HSE gives InAlO3 [P63/mmc] a volume per atom of 10.8 Å3/atom.
r²SCAN+rVV10 predicts that Ca2NBr [R-3m] has a volume per atom of 20.1 Å3/atom.
r²SCAN predicts that La2Ni7 [R-3m] has a volume per atom of 14.7 Å3/atom. In experiments on La2Ni7 (P63/mmc), the volume is 15.21 Å³/atom (diffraction).
r²SCAN predicts that Ti3ZnO [Pm-3m] has a volume per atom of 13.7 Å3/atom.
r²SCAN predicts that Fe3Zn4 [I4/mmm] has a volume per atom of 13.0 Å3/atom.
r²SCAN+rVV10 gives Magnéli phase V5O9 a volume per atom of 9.9 Å3/atom. Experiment gives it a volume of 10.09 Å³/atom (diffraction).
r²SCAN+rVV10 predicts that Na2GeS3 [P21/c] has a volume per atom of 22.8 Å3/atom.
r²SCAN gives Ce3Ta2N6 [I4/mmm] a volume per atom of 14.6 Å3/atom.
r²SCAN+U gives MgMnTi2O6 [R-3] a volume per atom of 10.6 Å3/atom.
r²SCAN predicts that CaY6S8 [Fm-3m] has a volume per atom of 22.5 Å3/atom.
r²SCAN predicts that rock-salt YSb has a volume per atom of 29.9 Å3/atom. In experiments on it, the volume is 29.28 Å³/atom (diffraction).
r²SCAN+rVV10 gives CdI2-type SiS2 [P-3m1] a volume per atom of 18.3 Å3/atom. Measurements on SiS2 (I-42d) find a volume of 21.34 Å³/atom (diffraction).
r²SCAN predicts that MgCr2B2 [I4/mmm] (no spin) has a volume per atom of 10.3 Å3/atom.
r²SCAN gives CuMnTeO6 [Pc] a volume per atom of 10.3 Å3/atom.
r²SCAN gives AlNb3O9 [C2/c] a volume per atom of 15.4 Å3/atom.
HSE gives LiSrAs [Pnma] a volume per atom of 23.2 Å3/atom. As measured, LiSrAs (Pnma) has a volume of 23.13 Å³/atom (295 K, diffraction).